First-principles data

Q: What does HSE06+D3(BJ) give for Cl substituting for Se (site 3 of 3) in Bi4Sb2Se3Te6 (P3m1) (1 in 9)?
A: The calculated largest energy gap near the Fermi level is 0.352 eV and the calculated HOMO-LUMO energy gap ΔEHL is 0.000 eV.

Task: estimate the DFT (LDA) result for a neutral O vacancy defect in a sheet of H3OBr (35 atoms/cell) (remark: doubtful).
Answer: calculated largest energy gap near the Fermi level 6.656 eV and calculated HOMO-LUMO energy gap ΔEHL 6.656 eV

Task: estimate the mBEEF result for a neutral Sb-on-As antisite (site 6 of 6) in Ga5Al2As6Sb (Cm) (42 atoms/cell).
Answer: calculated largest energy gap near the Fermi level 0.301 eV and calculated HOMO-LUMO energy gap ΔEHL 0.301 eV

Q: What does DFT-r2SCAN give for Rb2AuBi (Cmcm)?
A: The calculated largest energy gap near the Fermi level is 1.166 eV and the calculated HOMO-LUMO energy gap ΔEHL is 1.166 eV.

Q: What does DFT-HSE06 give for Zn replacing Al in ordered Ga0.75Al0.25P0.5As0.5 (P-4m2) (1 out of 4)?
A: The calculated largest energy gap near the Fermi level is 1.984 eV and the calculated HOMO-LUMO energy gap ΔEHL is 0.000 eV.

Q: What does DFT-HSE06 give for Sr3GeSe4 (Pmn2_1)?
A: The calculated largest energy gap near the Fermi level is 2.567 eV and the calculated HOMO-LUMO energy gap ΔEHL is 2.567 eV.

Experiment gives undoped SnNb2O6 (C2/c) a band gap of 2.3 eV.
Task: estimate the r2SCAN-L result for Zr replacing Nb in SnNb2O6 (C2/c) (with 12.5% zirconium).
Answer: calculated largest energy gap near the Fermi level 1.579 eV and calculated HOMO-LUMO energy gap ΔEHL 0.000 eV

Measurements on undoped MgGeO3 (Pbca) find an optical gap of 5.68 eV (polycrystal, 295 K, diffuse reflectance).
Task: estimate the HISS result for Mo substituting for Ge in clinopyroxene MgGeO3 (C2/c) (1 in 8) (remark: doubtful).
Answer: calculated largest energy gap near the Fermi level 3.214 eV

Measurements on BP (F-43m) find a band gap of 2.02 eV (zinc blende, single crystal, 298 K, indirect, photo-emf at Au contact).
Q: What does SCAN+rVV10 give for cubic BP?
A: The calculated largest energy gap near the Fermi level is 1.498 eV and the calculated HOMO-LUMO energy gap ΔEHL is 1.498 eV.

Task: estimate the r2SCAN50 result for In4Al2P3As3 (R3).
Answer: calculated largest energy gap near the Fermi level 3.654 eV and calculated HOMO-LUMO energy gap ΔEHL 3.654 eV

In the lab, undoped In2O3 (Ia-3) shows a band gap of 2.8 eV (indirect).
Q: What does DD-PBE0 give for Bi replacing In (site 1 of 2) in bixbyite In2O3 (1 out of 16)?
A: The calculated largest energy gap near the Fermi level is 2.568 eV and the calculated HOMO-LUMO energy gap ΔEHL is 2.568 eV.

Task: estimate the MGGAC result for Br replacing F in cubic ScF3 (1 out of 24).
Answer: calculated largest energy gap near the Fermi level 5.170 eV and calculated HOMO-LUMO energy gap ΔEHL 5.170 eV

Experiment gives undoped Mg2PN3 (Cmc21) a band gap of 5.0 eV (powder, diffuse reflectance).
Q: What does DFT-PBEsol give for Sb replacing Mg in wurtzite-derived Mg2PN3 (with 6.25% antimony) (remark: doubtful)?
A: The calculated largest energy gap near the Fermi level is 0.788 eV.

Q: What does DFT-HSE06 give for P replacing O (site 1 of 3) in BiBO3 (P2_1/c) (1 out of 24)?
A: The calculated largest energy gap near the Fermi level is 2.058 eV, the calculated HOMO-LUMO energy gap ΔEHL is 1.585 eV, the net magnetic moment of the simulation cell (spin only) is 1 μB and the largest on-site spin moment is 0.303 μB.

Experiment gives undoped Sc2S3 (Fddd) a band gap of 2.8 eV.
Q: What does DFT (LDA) give for P replacing S (site 1 of 2) in Sc2S3 (C2/c) (1 out of 30) (remark: doubtful)?
A: The calculated largest energy gap near the Fermi level is 0.270 eV.

Task: estimate the DSH result for CaMg3O4 (Pmmm).
Answer: calculated largest energy gap near the Fermi level 7.489 eV and calculated HOMO-LUMO energy gap ΔEHL 7.489 eV

Task: estimate the DD-RSH-CAM result for Mo3S5Se (P3m1).
Answer: calculated largest energy gap near the Fermi level 1.049 eV and calculated HOMO-LUMO energy gap ΔEHL 1.049 eV

Q: What does DFT-HSE06 give for Sb replacing Si in ZnSiO3 (Ibam) (1 out of 8)?
A: The calculated largest energy gap near the Fermi level is 2.036 eV, the calculated HOMO-LUMO energy gap ΔEHL is 1.963 eV, the net magnetic moment of the simulation cell (spin only) is 1 μB and the largest on-site spin moment is 0.199 μB.

Task: estimate the DFT-HSE06 result for a neutral Al vacancy defect in Al2S2Se (I4_1md) (40 atoms/cell).
Answer: calculated largest energy gap near the Fermi level 1.641 eV, calculated HOMO-LUMO energy gap ΔEHL 1.641 eV, net magnetic moment of the simulation cell (spin only) 1 μB and largest on-site spin moment 0.335 μB

Task: estimate the DFT-HSE06 result for Sn replacing Se (site 1 of 3) in wurtzite-stannite MgCu2SiSe4 (with 6.25% tin).
Answer: calculated largest energy gap near the Fermi level 0.899 eV and calculated HOMO-LUMO energy gap ΔEHL 0.899 eV

Q: What does DFT-HSE06 give for a neutral Ga vacancy defect (next to 3 As and 1 P) in Ga3Al4P6As (R3m) (56 atoms/cell) (remark: doubtful: the moment doesn't fit the electron count, so bands are partly filled on this k-mesh)?
A: The calculated largest energy gap near the Fermi level is 0.717 eV, the calculated HOMO-LUMO energy gap ΔEHL is 0.000 eV, the net magnetic moment of the simulation cell (spin only) is 1.5 μB and the largest on-site spin moment is 0.317 μB.

Experiment gives undoped BaSi2 (Pnma) a band gap of 1.24 eV (diffuse reflectance).
Q: What does DFT-HSE06 give for Ru replacing Si (site 2 of 3) in orthorhombic BaSi2 (1 out of 16)?
A: The calculated largest energy gap near the Fermi level is 0.330 eV and the calculated HOMO-LUMO energy gap ΔEHL is 0.330 eV.

Q: What does DFT-HSE06 give for a neutral Bi interstitial in Na3Ba3SbBi2 (P31m) (27-atom cell) (remark: doubtful)?
A: The calculated largest energy gap near the Fermi level is 0.418 eV and the net magnetic moment of the simulation cell (spin only) is 1 μB.

Task: estimate the DFT-r2SCAN result for a neutral O vacancy defect (next to 1 Al and 1 Mo) in Sr3Al2MoO9 (P-3m1) (45 atoms/cell).
Answer: calculated largest energy gap near the Fermi level 1.442 eV and calculated HOMO-LUMO energy gap ΔEHL 0.139 eV

Task: estimate the DFT-PBEsol result for a neutral Cu-on-Sn antisite in a sheet of Cu2SnBr6 (36 atoms/cell).
Answer: calculated largest energy gap near the Fermi level 0.329 eV and calculated HOMO-LUMO energy gap ΔEHL 0.000 eV

Experimentally, undoped MgMoO4 (C2/m) has a band gap of 4.97 eV (single crystal, optical absorption edge).
Q: What does DFT-HSE06 give for Te replacing Mo in wolframite-type MgMoO4 (with 25% tellurium)?
A: The calculated largest energy gap near the Fermi level is 4.141 eV and the calculated HOMO-LUMO energy gap ΔEHL is 4.141 eV.

Task: estimate the RS-DDH result for Cl substituting for S in Na2HSI (P21/m) (1 in 8).
Answer: calculated largest energy gap near the Fermi level 3.809 eV, calculated HOMO-LUMO energy gap ΔEHL 3.809 eV and net magnetic moment of the simulation cell (spin only) 1 μB

Task: estimate the DFT-HSE06 result for Sb substituting for Li in LiNbO2 (P63/mmc) (1 in 8).
Answer: calculated largest energy gap near the Fermi level 1.080 eV, calculated HOMO-LUMO energy gap ΔEHL 1.080 eV, net magnetic moment of the simulation cell (spin only) 2 μB and largest on-site spin moment 0.538 μB

Q: What does DD-r2SCANH give for a neutral Hf vacancy in HfGe3O8 (P2/m) (48-atom cell)?
A: The calculated largest energy gap near the Fermi level is 1.562 eV, the calculated HOMO-LUMO energy gap ΔEHL is 1.021 eV, the net magnetic moment of the simulation cell (spin only) is 4 μB and the largest on-site spin moment is 0.846 μB.

Task: estimate the PBEsol+D3 result for ordered HgIn0.5Al0.5Cl2 (Cm).
Answer: calculated largest energy gap near the Fermi level 0.962 eV and calculated HOMO-LUMO energy gap ΔEHL 0.962 eV

Q: What does DSH give for As substituting for Sc in ScAlO3 perovskite (Pnma) (1 in 8)?
A: The calculated largest energy gap near the Fermi level is 6.615 eV and the calculated HOMO-LUMO energy gap ΔEHL is 6.615 eV.

Experiment gives undoped Cu2ZnSnSe4 (I-4) a band gap of 1.0 eV (direct).
Q: What does DFT-HSE06 give for Ag replacing Cu in Cu2ZnSnSe4 (I-42m) (1 out of 8)?
A: The calculated largest energy gap near the Fermi level is 0.596 eV and the calculated HOMO-LUMO energy gap ΔEHL is 0.596 eV.